Computed values

## LaPt4B in P6/mmm, #191
DFT (r2SCAN) results
volume: 16.7 Å³ per atom

## Sc3Ir4In in R-3m, #166
DFT (r2SCAN) results
volume: 16.5 Å³ per atom

## Ga8Bi7Sb in F-43m
r²SCAN+rVV10 results
volume: 31.1 Å³ per atom

## sodium pentafluorotellurate(IV) (NaTeF5) in Pnma, #62
r²SCAN+rVV10 results
volume: 14.7 Å³ per atom
lab value: volume 15.44 Å³/atom (diffraction)

## Ca3Y4O9 in R32, #155
r²SCAN+rVV10 results
volume: 15.0 Å³ per atom

## Cu3SiO4 in I-42m
r²SCAN+U results
volume: 11.1 Å³ per atom

## 2H-lead iodide
r²SCAN+rVV10 results
volume: 42.3 Å³ per atom
lab value: volume 41.79 Å³/atom (diffraction)

## chalcopyrite silver aluminum selenide
HSE06+D3 results
volume: 23.7 Å³ per atom
lab value: volume 23.83 Å³/atom (diffraction)

## NaScSnO4 in Pmc21, #26
DFT (r2SCAN) results
volume: 11.9 Å³ per atom

## Mg2ZnSeS2 in Cmc21
DFT (r2SCAN) results
volume: 22.8 Å³ per atom

## Cd4Te2SeS in I-42m
DFT (r2SCAN) results
volume: 30.9 Å³ per atom

## Ba4BiSbO in I4mm
r²SCAN+rVV10 results
volume: 36.6 Å³ per atom